alpha-quartz SiO2
functional: PBEsol
calculated smallest direct gap: 5.991 eV
experiment: SiO2 (P42/mnm): optical gap = 8.75 eV (single crystal, 290 K, optical absorption threshold)